Crystal & Space group & System & measured & Theory & Remark & Result \\
\hline
HfTaNbAl9 & Fmm2 & - & - & MACE-MPA-0 (machine-learned potential) & - & shear modulus (VRH average) 106.3 GPa; VRH Young's modulus 256.3 GPa; Poisson's ratio (Voigt–Reuss–Hill average) 0.206; longitudinal wave velocity of the polycrystalline aggregate 6.863 km s⁻¹; polycrystalline shear wave velocity 4.177 km s⁻¹; θ$_{D}$ from elastic constants 547.5 K \\
cubic K$_{2}$LiAlH$_{6}$ & - & under 4.5 GPa pressure & - & GW (G0W0 from PBE) & - & calculated band-gap energy 4.89 eV \\
half-Heusler ErPtBi & - & -2% (001) biaxial strain & - & HSEsol & - & calculated band-gap energy 0.00 eV \\
MgSnPAs & I2$_{1}$2$_{1}$2$_{1}$ & - & - & PBEsol & doubtful & static relative permittivity 13.2 \\
barium iridium nickel oxide (Ba$_{2}$IrNiO$_{6}$) & Fm$\bar{3}$m & +2% (001) biaxial strain & - & r2SCAN & - & mean atomic volume 13.3 Å³/atom \\
intermetallic NiCo & Fddd & - & NiCo (alloy, Fm-3m): ordered moment 1.8 μB (for Co, neutron diffuse scattering) & PBEsol & doubtful: it relaxed to a cell whose proportions differ from the given one's by over 8% & N(E) within ~0.4 eV of E$_{F}$ 1.156 states/eV per atom; near-E$_{F}$ spin polarization -66.81 %; highest zone-center phonon frequency of the computed cell 294.9 1/cm; largest atomic spin magnetic moment 1.700 μB \\
RbCa2TaO5 & Immm & - & - & r2SCAN & - & calculated band-gap energy 3.71 eV \\
4H hexagonal Ag & - & uniaxial strain ε = -1.2% along [11$\bar{2}$0] & unstrained Ag (phase not stated): band gap 0 eV (a metal, no gap) & HISS & - & calculated band-gap energy 0.00 eV \\